Computed values

Ti3Al (P63/mmc), -0.75% biaxial strain in the (0001) plane by MACE-MPA-0 (machine-learned potential) (remark: without LO-TO splitting) -> highest zone-center phonon 269 cm⁻¹
hafnium nitride bromide (HfNBr), atomically thin sheet, strained +1% along both in-plane axes by PBEsol (remark: without LO-TO splitting) -> highest zone-center phonon 658 cm⁻¹
Fe4Co3Pt (P4/mmm) by MACE-MPA-0 (machine-learned potential) (remark: without LO-TO splitting) -> highest zone-center phonon 258 cm⁻¹
InAl2P2Sb (P3m1), using the InAl2P2As cell parameters by PBE (remark: without LO-TO splitting) -> highest zone-center phonon 455 cm⁻¹
WMoO6 (P4cc), -0.5% (100) biaxial strain by PBEsol (remark: without LO-TO splitting) -> highest zone-center phonon 1037 cm⁻¹
CdZnSeTe (Pmm2) by SevenNet-l3i5+D3(BJ) (machine-learned potential) (remark: without LO-TO splitting) -> highest zone-center phonon 194 cm⁻¹
InGaTe3 (P63/mmc) by PET-MAD-S 1.6+D3(BJ) (machine-learned potential) (remark: without LO-TO splitting) -> highest zone-center phonon 219 cm⁻¹
cubic cadmium(II) telluride (F-43m), uniaxial strain ∥ [001]: +3.6%, transverse dimensions constant by PBEsol (remark: without LO-TO splitting) -> highest zone-center phonon 135 cm⁻¹; vs experiment: unstrained CdTe (F-43m): highest zone-centre phonon 141 cm⁻¹ (Raman scattering)